DFT results

Q: What does GFN1-xTB (tight binding) give for monoclinic HfGeSi4N8 (space group Pm, No. 6)?
A: The hole mass (harmonic mean over directions) is 2.818 m_e, the shear modulus (Hill average) is 31.61 GPa, the Young's modulus (Hill average) is 88.81 GPa, the highest zone-centre vibration of the computed cell is 991.5 cm⁻¹, the Poisson's ratio (Hill average) is 0.405 and the longitudinal speed of sound in a polycrystal is 6.562 km/s.

Task: estimate the PBE+D3(BJ) result for orthorhombic K4P3 (space group Cmcm, No. 63).
Answer: energy of formation -0.45 eV/atom

Experiment gives LaPt5 (P6/mmm) a = 5.39, c = 4.38 Å (quoted from Pearson's handbooks).
Q: What does PBE give for LaPt5 (space group P6/mmm)?
A: The density is 16.20 g/cm³, the mean distance to the nearest neighbour is 2.792 Å, the lattice constant a is 5.451 Å, the lattice constant c is 4.438 Å and the mean distance from Pt to its 6 nearest neighbours is 2.721 Å.

Q: What does HSE06@PBE give for a (11-20)-oriented surface of CuPt-ordered GaAlAs2 (6.1 Å film)?
A: The calculated band gap is 0.93 eV.